Simulation summary

## rutile GeO2 [No. 136]
WC results
volume: 9.7 Å³/atom
observed: volume 9.23 Å³/atom (diffraction)

## Pt2CuAl6 [I4/mmm], +1.5% biaxial strain in the (001) plane, other dimensions held
EAM (force field) results
energy relative to the unstrained cell: 4.192 meV/atom
mean in-plane stress, positive in tension: 2.494 GPa

## B2FeNi [No. 38], shear strain of +1.5% between the [001] and [010] directions
PBEsol results
mean distance to the nearest neighbour: 1.951 Å
shortest distance from Ni to its first shell of neighbours: 2.069 Å
longest distance from Ni to its first shell of neighbours: 2.139 Å

## MoNb3O6 [No. 146], biaxially strained by +0.5% in the (0001) plane
CHGNet 0.3.0 (machine-learned potential) results
volume: 12.1 Å³/atom

## zinc-blende CdSe
GLLB-SC results
electron effective mass: 0.10 m_e
observed: CdSe (F-43m): electron mass 0.119 m_e (film, doped, 10.5 nm, 4.2 K, cyclotron resonance)

## ordered Sn0.5Ge0.5C7 [No. 115], biaxially strained by +0.5% in the (001) plane
LDA results
energy relative to the unstrained cell: 0.844 meV/atom
mean in-plane stress, positive in tension: 3.680 GPa

## GaLaO4Sr [No. 107]
PBEsol results
lowest optical phonon at the zone centre (negative if imaginary): 91.49 cm⁻¹
mean electronic relative permittivity: 4.492
observed: GaLaO4Sr (tetragonal K2NiF4 type, I4/mmm): electronic permittivity 4.05 (single crystal, along c, 10 K, far-infrared reflectance)

## GaInSSe, nanosheet
PBE results
remark: without LO-TO splitting
highest zone-center phonon: 303 cm-1

## PtZrTiS6, sheet, on the lattice of HfZrTiS6
LDA results
hole mass (harmonic mean over directions): 0.426 m_e

## cubic O3PbTi, initialized in Pm-3m symmetry
PBEsol results
formation energy: -2.35 eV/atom
observed: O3PbTi (distorted CaTiO3 type, P4mm): formation enthalpy -286.5 kcal/mol (298 K)

## Cd4HgS5 [I-4]
Stillinger-Weber (force field) results
bulk modulus: 62 GPa

## CuLiS8Ti4 [No. 216], [111] axis strained uniaxially by -2%
GFN1-xTB (tight binding) results
volume: 17.2 Å³/atom